Simulation summary

InNi₄La (F4̄3m, cubic) by GGA-PBEsol → volume 15 Å³ per atom
NiRu₂Y₃ (P4/mmm, tetragonal) by GGA-PBEsol → volume 19 Å³ per atom
Tl5Br3I2 (C2/m) by r²SCAN → volume 40 Å³ per atom
VHf₃N₄ (Pmmm, orthorhombic) by r²SCAN → volume 11 Å³ per atom
GaPd (Pm3̄m, cubic) by r²SCAN → volume 15 Å³ per atom; vs experimental value: GaPd (P213): volume = 14.68 Å³/atom (295 K, diffraction)
Cu₂CaSi₂N (Fmmm, orthorhombic) by HSE → volume 15 Å³ per atom
antifluorite Rb₂O (Fm3̄m, cubic) by WC → volume 25 Å³ per atom; vs experimental value: volume = 25.52 Å³/atom (diffraction)
Ir₂Cr (Fmmm, orthorhombic) by GGA-PBEsol (remark: doubtful: it relaxed to a cell whose proportions differ from the given one's by over 8%) → volume 13 Å³ per atom
Ta4Mo (R-3m) by LAK → volume 18 Å³ per atom
Ni₂PdMoGe₂ (P4mm, tetragonal) by SevenNet-l3i5 (machine-learned potential) → volume 14 Å³ per atom
BSi2P (I-42d), +1.2% uniaxial strain along [100] by DFT-LDA → volume 15 Å³ per atom
Sc3C2 (R-3m) by GGA-PBEsol → volume 16 Å³ per atom
GaAlCu₂Te₄ (I4̄, tetragonal) by DFT-LDA → volume 26 Å³ per atom
ordered MoSi₀.₅Ge₀.₅ (Cmmm, orthorhombic) by GGA-PBEsol → volume 15 Å³ per atom
GaIn₂Ni₃Fe₃Nb₃ (Imm2, orthorhombic) by r²SCAN → volume 14 Å³ per atom
Cu₂Nb (Immm, orthorhombic) by MS-PBEl → volume 14 Å³ per atom
Au₄MnHf (C2/m, monoclinic) by HISS → volume 18 Å³ per atom
Cu₂Ta (I4/mmm, tetragonal) by SevenNet-0 (machine-learned potential) (remark: doubtful: it relaxed to a cell whose proportions differ from the given one's by over 8%) → volume 14 Å³ per atom
PtCu3 (Cmmm) by r²SCAN → volume 13 Å³ per atom
CeZn2GaAl (Imm2) by GGA-PBEsol → volume 18 Å³ per atom
ordered In₀.₅Al₀.₅P (I4̄2d, tetragonal), (001)-plane biaxial strain: -3% by HISS+SOC → volume 22 Å³ per atom
Zr₂ScN (Cmmm, orthorhombic) by r²SCAN → volume 18 Å³ per atom
HfO₂ (Pca2₁, orthorhombic), pressure: 5 GPa by PET-OMAD-S+D3(BJ) (machine-learned potential) → volume 11 Å³ per atom; vs experimental value: HfO2 (P21/c) at ambient pressure: volume = 11.53 Å³/atom (diffraction)
HfTaNbAu (I4/mmm) by GGA-PBEsol → volume 18 Å³ per atom
AlZr₃C₂ MAX phase by TM → volume 16 Å³ per atom
CsKH2I4 (I422), at 1 GPa by r²SCAN → volume 36 Å³ per atom
ScIn2GaN4 (P3m1) by PET-MAD-S 1.6 (machine-learned potential) → volume 14 Å³ per atom
In₂STe₂ (Cc, monoclinic) by r²SCAN → volume 34 Å³ per atom
Zr₆CO₅ (P4/mmm, tetragonal) by TM → volume 13 Å³ per atom
Mn₃Si (Pm3̄m, cubic) by SevenNet-0 (machine-learned potential) → volume 11 Å³ per atom; vs experimental value: Mn3Si (Fm-3m): volume = 11.71 Å³/atom (diffraction)
MoK₂Cl₄Br₂ (I4/mmm, tetragonal) by GGA-PBEsol → volume 27 Å³ per atom
Cd₃La₂Ca (P4/mmm, tetragonal) by SevenNet-0 (machine-learned potential) → volume 30 Å³ per atom